First-principles data

GGA-PBEsol predicts that Cd5Mg2STe6 (Cm, no. 8) has a m_e* of 0.10 m₀.
HSE06 hybrid DFT gives Bi2O2Se (I4/mmm) an average volume per atom of 18 Å³/atom. As measured, Bi2O2Se (I4/mmm) has a volume of 18.49 Å³/atom (diffraction).
rVV10 gives the Cr-Pt-Sn compound CrPt6Sn (P4/mmm, no. 123) a formation energy per atom of -0.3 eV/atom.
GGA-PBEsol predicts that the Ti-Cu compound Ti3Cu (Pm-3m, no. 221) has an electronic DOS in a window of about ±0.2 eV centered on the Fermi energy of 1.678 states/eV per atom and an average electron speed at the Fermi level of 1.642 10⁵ m/s.
HSE06 hybrid DFT gives S2Te5Zn7 (R3m, no. 160) a calculated E_g (direct) of 1.297 eV.
r2SCAN meta-GGA gives As3BIn4Sb2 (R3m, no. 160) ((11-20)-plane biaxial strain: +1.5%) an average volume per atom of 28 Å³/atom.
r²SCAN+D3(BJ) predicts that Pt3S4Se6V2 (P3m1, no. 156) has an electronic DOS in a window of about ±0.4 eV centered on the Fermi energy of 0.422 states/eV per atom, a spin polarization around the Fermi energy of 68.00 % and a largest on-site spin moment of 1.487 Bohr magnetons.
PET-OMat-S (machine-learned potential) gives the thallium tungsten oxide Tl6WO12 (R-3, no. 148) an average volume per atom of 14 Å³/atom.
r2SCAN meta-GGA gives the Y-Pd-Sn compound Y3Pd2Sn7 (R-3m, no. 166) an electronic DOS in a window of about ±0.4 eV centered on the Fermi energy of 0.553 states/eV per atom.
r2SCAN meta-GGA predicts that a freestanding sheet of cadmium tin oxide CdSn5O6 (both in-plane lattice constants changed by +1.6%) (remark: doubtful) has an IP of 5.0 eV.
SOGGA11 gives VTi2Si2C5 (P3m1) a magnetic moment of 0.0 μB/atom.
r²SCAN+SOC predicts that the tungsten gallium bromide WGaBr6 (F-43m, no. 216) has an electronic DOS in a window of about ±0.2 eV centered on the Fermi energy of 0.869 states/eV per atom.
HSE06 hybrid DFT predicts that Ge2O6Sn3Zn (P4mm, no. 99) (external pressure of 1 GPa) has a m_e* of 0.35 m₀.
HSE06 hybrid DFT gives the V-Al-Sn compound V4AlSn (I422, no. 97) a formation energy per atom of 0.1 eV/atom.
r2SCAN meta-GGA gives the lanthanum tantalum oxide LaTaO4 (I4_1/a, no. 88) (external pressure of 20 GPa) an average volume per atom of 12 Å³/atom. In experiments on LaTaO4 (Cmc21) at ambient pressure, the volume is 13.72 Å³/atom (diffraction).
HSE06 hybrid DFT predicts that the iridium platinum nickel silicide IrPtNi4Si6 (Pmm2, no. 25) (remark: doubtful: it includes the strain energy of another functional's geometry) has a formation energy per atom of -0.6 eV/atom.
HISS+SOC predicts that the strontium yttrium oxide Sr2YO3 (P-3m1, no. 164) (P3m1 ordering, 17% unlike pairs) (remark: doubtful: it includes the strain energy of another functional's geometry) has a relative energy taking the P-3m1 atomic ordering with 33% unlike-species pairs as zero of 4.057 meV atom⁻¹.
WC predicts that the Mn-Fe-Co-Ni compound MnFeCoNi (Pmmm, no. 47) (remark: doubtful: it includes the strain energy of another functional's geometry) has a formation energy per atom of 0.0 eV/atom.
HSE06 hybrid DFT gives Nb2Ta3Mo4 (P-3m1) (on the lattice of Nb2W3Mo4) a calculated energy band gap of 0.0 eV.
vdW-DF-cx gives the magnesium tin selenide MgSn2Se3 (C2/m, no. 12) (Imm2 atomic arrangement) (remark: doubtful: it includes the strain energy of another functional's geometry) a relative energy vs. Immm ordering of 0.107 meV atom⁻¹.
GGA-PBEsol predicts that CNb2Sn MAX phase has a ρ of 8.461 g/cm^3, an average distance from each atom to its closest neighbor of 2.379 Å, an a-axis lattice constant of 3.231 Å, a c-axis lattice parameter of 13.75 Å and a mean bond length between the Sn site and its 12 nearest neighbours of 3.096 Å. In the lab, it shows a density of 8.4 g/cm³ and a = 3.238 Å (powder, X-ray diffraction).
RPA@r²SCAN gives the sodium thallium oxide NaTlO (Pmmn, no. 59) (remark: doubtful: it includes the strain energy of another functional's geometry) a formation energy per atom of -1.1 eV/atom.
r²SCAN+rVV10 predicts that Ca3GeNi7Si (R3m, no. 160) has an average volume per atom of 15 Å³/atom.
r2SCAN meta-GGA predicts that RbTaP2O8 (C2/m) (+1% uniaxial strain along [001]) (remark: doubtful) has a m_e* of 1.33 m₀.